Calculated properties

NaYRuH6 [F-43m, #216] by DFT-LDA → net spin moment 0.00 μB per atom
InGa3SeS3 [R3m, #160] by r²SCAN+rVV10 with independent particles and HSE06's gap → independent-particle electronic dielectric constant 6.54, polarization-dependent absorption edge shift 1.13 eV, theoretical maximum solar cell efficiency for a film 500 nm thick 16.9 %, optical absorption coefficient α at 589 nm 0.89 per μm
alpha-tellurium monoiodide by HSE06 hybrid DFT → calculated bandgap 1.43 eV [experimental value: optical gap = 1.0 eV (α, powder, diffuse reflectance)]
BaCo6Ni6B6 [R-3m, #166] by r2SCAN meta-GGA → mean atomic volume 10.2 A^3/atom
Li2TlAlS4 [I-42m, #121] by r2SCAN meta-GGA → r2SCAN-calculated ε_inf 5.10
BaTl2Se [P4/mmm] by r²SCAN+rVV10 → heat of formation -1.10 eV atom⁻¹
KCa4(BO3)3 [Ama2, #40] by r2SCAN meta-GGA → heat of formation -3.03 eV atom⁻¹
Li3HgSe [P4/nmm, #129] by r²SCAN+rVV10, from the optical spectrum → ωp,intra 3.33 eV
lithium niobite (LiNbO2), start: r²SCAN by G₀W₀@r²SCAN → minimum direct gap from r²SCAN-based G₀W₀ 2.43 eV, minimum direct gap minus fundamental gap from G0W0 on top of r2SCAN 0.00 eV
RbK4BH4 [P-4m2, #115] by DFT (PBEsol) → heat of formation -0.22 eV atom⁻¹
scandium monosulfide [P63/mmc, #194] by r2SCAN meta-GGA → energy above the convex hull of competing phases 60 meV per atom, density of states at the Fermi energy 0.54 per eV per atom
YCuTe2 [P3m1, #156] by HSE06 hybrid DFT → calculated bandgap 1.28 eV [experimental value: YCuTe2 (low-temperature trigonal, P-3m1): band gap = 0.6 eV (ceramic)]
Li5CuI6 [P31m, #157] by r²SCAN+D4 → DOS effective mass of electrons mde 0.36 m_0, closest approach in energy of the next band to the lowest conduction band in the vicinity of the CBM 1.04 eV, m*e along the lightest axis 0.35 m_0, electron effective mass in the heaviest direction 0.39 m_0, energy separation to the next conduction band at the CBM 1.11 eV, DOS effective mass md* for holes 11.18 m_0
NaCa2MgPd2Cd4 [P4/mbm] by r2SCAN meta-GGA → solar absorptance αs (flat surface) 22 %, −ε1/ε2 at 633 nm 2.05, reflectance (633 nm) 81 %, visible light transmittance of a film 10 nm thick 46 %, reflectance difference between polarizations at 633 nm 3 points, ratio of the second-largest to the largest principal plasma energy 0.92
W9Al2Si [P42/mmc, #131] by time-dependent LDA → main peak position of the TDDFT energy-loss function 23.7 eV
C49 zirconium disilicide by r2SCAN meta-GGA → ρ(300 K) 17.0 micro-ohm cm [experimental value: resistivity = 35 μΩ cm]